Computed values

Formula; Space group; System; Theory; Remark; Result; measured
HfO12Pb4Ti3; I4mm, no. 107; -; hybrid DFT (HSE06); -; "computed fundamental gap including spin–orbit effects 3.25 eV; mass density 8.19 g/cm³; E_hull (compound itself excluded from the hull) 23 meV atom⁻¹"; -
InIr2SbTa2; P-4m2, no. 115; -; r2SCAN+rVV10; -; magnetic moment 0.0 Bohr magnetons per atom; -
FePtP6; Pn-3; -; DFT (r2SCAN); -; magnetic moment 0.0 Bohr magnetons per atom; -
(110) β-B4NiO7 surface; -; -; r2SCAN+U; -; surface energy per unit area 0.7 J m⁻²; -
CoTeTi; F-43m, no. 216; -; DFT (r2SCAN); the magnetic order is undecided; magnetic moment 0.2 Bohr magnetons per atom; -
(110) Ca2O4Pd surface; Pbam, no. 55; -; DFT (r2SCAN); -; ionisation energy 2.4 eV; -
Mg2BeN2; I4/mmm; -; DFT (r2SCAN); -; magnetic moment 0.0 Bohr magnetons per atom; -
monoclinic AlGaO3; C2/m, no. 12; temperature: 300, grain: 20; Boltzmann equation in r2SCAN; -; "average κL at 300 K (BTE, r2SCAN) 26.63 W/m·K; lattice contribution to the thermal conductivity along the least conducting axis at 300 K, calculated by solving the BTE with the r²SCAN functional 19.61 W/m·K; highest-to-lowest directional ratio of lattice thermal conductivity κl at 300 K obtained by solving the BTE with r2SCAN force constants 1.88; average phonon linewidth-to-frequency ratio at 300 K from the Boltzmann transport equation with r2SCAN 0.91 %; fraction of the phonon thermal conductivity carried by interband tunneling at 300 K (r2SCAN BTE) 1.05 %; average lattice thermal conductivity at 300 K for a grain size of 20 nm (r2SCAN) 8.1 W/m·K"; -
Al2S3; Pnma; -; DFT (r2SCAN); -; "mass density 2.41 g/cm³; E_hull (compound itself excluded from the hull) -77 meV atom⁻¹; atomisation energy per atom 4.46 eV/atom"; "Al2S3 (P61): cohesive energy = 4.59 eV per atom (heats of formation); Al2S3 (wurtzite, P63mc): density = 2.55 g/cm³"
Be3Te4Zn; I212121, no. 24; -; DFT (r2SCAN); -; ΔEf -0.5 eV/atom; -
CaV2O6; P312; temperature: 300; Boltzmann equation in PET-MAD, on a structure that the potential relaxed and DFT didn't; -; average fractional linewidth Γ/ω at T = 300 K from the phonon BTE with an ML potential 17.01 %; -
magnesium telluride (MgTe); P63/mmc, no. 194; temperature: 300; Boltzmann equation in PET-MAD, on a structure that the potential relaxed and DFT didn't; -; "average κL at 300 K (MLIP, BTE) 3.47 W/m·K; largest eigenvalue of the κl tensor at 300 K (MLIP + BTE) 4.24 W/m·K; lattice thermal conductivity along the least conductive direction at 300 K (BTE, machine-learned potential) 3.09 W/m·K; lattice thermal conductivity anisotropy ratio κ_max/κ_min at 300 K (BTE, machine-learned potential) 1.38; isotopically pure mean κL at 300 K (MLIP, BTE) 3.53 W/m·K; average fractional linewidth Γ/ω at T = 300 K from the phonon BTE with an ML potential 4.05 %"; -
(10-12) DyN2Ta surface; P63/mmc, no. 194; -; DFT (r2SCAN); -; surface energy per unit area 1.9 J m⁻²; -
TaTe5; Cmcm, no. 63; -; rev-vdW-DF2; -; average volume per atom 31 A^3/atom; -
BiSbZn; P41212, no. 92; -; r2SCAN+rVV10; -; "rigidity modulus 19 GPa; Young modulus 50 GPa"; -
P4O6Se; P21/c; -; r2SCAN+rVV10; -; ΔEf -1.5 eV/atom; -
suredaite (PbS3Sn); -; carriers: electrons; hybrid DFT (HSE06); -; "HSE06 electron effective mass along the lightest direction 0.33 m_e; HSE06 electron effective mass along the heaviest direction 3.78 m_e; electron density-of-states effective mass (HSE06) 1.34 m_e; assured conduction-band density of states effective mass at the HSE06 level 1.28 m_e; n-type Fermi surface complexity factor Nv*K* from HSE06 4; assured electron complexity factor (HSE06) 3.8"; -
(110) GaMg2Ni surface; F-43m, no. 216; nonmagnetic calculation; DFT (r2SCAN); -; surface energy per unit area 0.7 J m⁻²; -
beta-WB; Cmcm; (150) surface; DFT (r2SCAN); -; workfunction 4.7 eV; -
NaN5; C2/c; -; r2SCAN+rVV10; -; "mass density 1.75 g/cm³; E_hull (compound itself excluded from the hull) 145 meV atom⁻¹; atomisation energy per atom 4.17 eV/atom"; -
BaCs2Sb; F-43m, no. 216; -; DFT (r2SCAN); -; "rigidity modulus 4 GPa; Young modulus 12 GPa"; -
CaBiO2Cl; Pnma; -; HSE06+D3; -; computed band gap 4.6 eV; -
As2GeSe3; P41212, no. 92; -; r2SCAN+rVV10; -; compression modulus 20 GPa; -
As2Lu3Se; I4/mmm, no. 139; -; r2SCAN+rVV10; -; magnetic moment 0.0 Bohr magnetons per atom; -
Sc3MgB4N2; R-3m; -; DFT (r2SCAN); -; average volume per atom 10 A^3/atom; -
Cr4AlB4; Immm; (010) surface, no spin; DFT-PBEsol; -; workfunction 4.1 eV; -
(010) GeSSe surface; C2, no. 5; -; DFT (r2SCAN); -; surface energy per unit area 0.2 J m⁻²; -
delafossite cuprous chromite; -; temperature: 300, grain: 20; hybrid DFT (HSE06); without scattering by spins; "lattice thermal conductivity (LTC) along the highest-LTC direction, HSE06-BTE, 300 K 93.71 W/m·K; orientation-averaged phonon thermal conductivity at 300 K excluding phonon-isotope scattering (BTE with the HSE06 hybrid functional) 85.58 W/m·K; κ_lat (a axis, 300 K, HSE06 BTE) 77.90 W/m·K; HSE06-BTE κl ∥ b at 300 K 77.90 W/m·K; lattice part of the thermal conductivity parallel to c at 300 K (Boltzmann transport theory, HSE06 hybrid DFT) 93.71 W/m·K"; thermal conductivity = 5.5 W/(m K) (polycrystal, 300 K)
nitrosonium hexafluorophosphate ((NO)(PF6)); I213, no. 199; -; r2SCAN+rVV10; -; average volume per atom 12 A^3/atom; -
C11H10BN2F3; P1, no. 1; -; G0W0@r2SCAN, before the exciton; -; computed Eg (G0W0, no excitonic correction) 3.96 eV; -
GeS2Se4Si4; I-4m2, no. 119; -; DFT (r2SCAN); -; "mass density 3.20 g/cm³; E_hull (compound itself excluded from the hull) 50 meV atom⁻¹; atomisation energy per atom 3.95 eV/atom"; -
As4LiMgY3; P2/m, no. 10; -; r2SCAN+rVV10; -; average volume per atom 23 A^3/atom; -